orthorhombic Sr$_{4}$InBi (space group Pmmn) was studied in r2SCAN, where its formation enthalpy equals -0.65 eV atom⁻¹.
hexagonal Mg$_{3}$Pd$_{2}$PtZn$_{3}$ (space group P-62m) was studied in r2SCAN, where its real permittivity ε′ at 633 nm equals -8.4 and its imaginary part of the dielectric function at 633 nm equals 9.2.
Within r2SCAN, orthorhombic Ho$_{3}$FeB$_{7}$ (space group Cmcm) is found to have a plasma frequency ω$_{p}$ of 1.94 eV, an RMS Fermi velocity of 2.92 ×10⁵ m/s, a bulk resistivity × electron mean free path of 41.0 ×10⁻¹⁶ Ω m², a smallest intraband plasma frequency of 1.71 eV, a largest principal plasma frequency of 2.27 eV and a resistivity scaling figure of merit ρλ for the best axis of 29.3 ×10⁻¹⁶ Ω m².
monoclinic Li$_{2}$TlRhF$_{6}$ (space group C2/c) was studied in r2SCAN, where its b-axis hole mass m$_{h}$,b equals 3.9 m0, its effective hole mass 3° away from the [10−1] direction equals 12 m0 and its effective hole mass 21° away from the [101] direction equals 14 m0.
Within r2SCAN+rVV10, trigonal LiPuSnCl$_{6}$ (space group P-31c) is found to have an n-type DOS effective mass of 10 m0, a N$_{C}$ (300 K) of 8.1e+20 cm⁻³, an energy distance to the next-lowest conduction band with the same spin orientation of 0.00 eV, an E$_{CBM}$(opposite spin) − E$_{CBM}$ of 1.52 eV, a m$_{dh}$* of 25 m0 and a hole effective density of states (Nv) at room temperature of 3.2e+21 cm⁻³.
orthorhombic Tl$_{2}$PdICl$_{3}$ (space group Amm2) was studied in r2SCAN+rVV10, where its hull distance equals 37 meV atom⁻¹, its cohesive energy of the solid equals 2.96 eV atom⁻¹, its ρ$_{calc}$ equals 5.64 g cm⁻³ and its ΔH$_{f}$ (incl. SOC) equals -0.833 eV atom⁻¹.
trigonal BaAgAlF$_{6}$ (space group P312) was studied in r2SCAN, where its G equals 14.0 GPa, its modulus of elasticity equals 38.9 GPa, its lateral contraction ratio ν equals 0.39, its ρ$_{calc}$ equals 4.39 g cm⁻³, its bulk modulus of elasticity equals 53.4 GPa and its universal elastic anisotropy index equals 2.9.
TaSeO5 (space group P1) was studied in HSE06, where its calculated band gap equals 4.75 eV.
Within r2SCAN, hexagonal YScCSe (space group P-6m2) is found to have an atomic volume of 18.3 A^3/atom.
Within r2SCAN, monoclinic ZnMnGa$_{4}$S$_{8}$ (space group C2) is found to have a net spin moment of 0.00 Bohr magnetons per atom.
cubic Ra$_{2}$YPtO$_{6}$ (space group Fm-3m) was studied in r2SCAN, where its net spin moment equals 0.10 Bohr magnetons per atom.
Within HSE06, EuRhIr (space group Imma) is found to have a calculated band gap of 0.00 eV.
orthorhombic Ba$_{4}$PdZn$_{3}$ (space group Pmm2) was studied in r2SCAN (remark: metallic, and in good metals electrons carry most of the heat), where its electronic thermal conductivity κ$_{e}$ at room temperature estimated using the Wiedemann-Franz law equals 5.7 W/m·K, its Pugh's ratio B/G equals 2.93, its compressional wave velocity equals 2.37 km/s, its transverse sound velocity equals 1.15 km/s, its average elastic wave velocity v$_{m}$ equals 1.29 km/s, its Debye temperature (Θ$_{D}$) equals 118 K and its minimum lattice thermal conductivity equals 0.24 W/m·K.
Within r2SCAN+U, MnSi(BO3)2 (space group R-3) is found to have a fractional change in magnetic moment per fractional change in volume of 0.03 and a bulk modulus of elasticity of 169 GPa.
Within r2SCAN+U, cubic Fe$_{2}$O$_{3}$ (space group Ia-3) is found to have a band gap pressure coefficient of -2.3 meV/GPa, a calculated dE_g/d ln V of 0.47 eV, a calculated direct-gap volume deformation potential a$_{V}$ of 0.35 eV, a fractional change in magnetic moment per fractional change in volume of 0.12 and a bulk modulus of elasticity of 202 GPa. Measurements on Fe2O3 (R-3c) find a bulk modulus of 231 GPa (powder, X-ray diffraction under hydrostatic compression below 30 kbar).
Sr$_{4}$Al$_{6}$O$_{12}$Te sodalite was studied in r2SCAN, where its G equals 38.7 GPa, its modulus of elasticity equals 101 GPa, its lateral contraction ratio ν equals 0.31, its ρ$_{calc}$ equals 3.33 g cm⁻³, its bulk modulus of elasticity equals 87.5 GPa and its universal elastic anisotropy index equals 0.50.